Computed values

crystal  space group  case  theory  net magnetic moment μ [Bohr magnetons per atom]  experiment
LiTl2CoF6  C2/c  -  PBE+U  0.00  -
CoIr3Ga4  Im-3m  -  SCAN  0.09  -
ordered MnP0.25As0.75  Pm  +3.6% uniaxial strain along [001]  r2SCAN meta-GGA  1.07  -
MnFeRhGe  F-43m  -  r2SCAN meta-GGA  1.05  -
Mn2CoAl  F-43m  +1.5% biaxial strain in the (110) plane  HSE06 hybrid DFT  2.02  unstrained Mn2CoAl (F-43m): saturation moment per atom 0.4875 μB (polycrystal, 5 K, SQUID)
MnPdP  P-62m  spins up-up-down  HSE06 hybrid DFT  0.38  -
CrTa2Se4  C2/m  -  r2SCAN meta-GGA  0.47  -
VPtSe2Te2  P-3m1  -  rVV10  0.22  -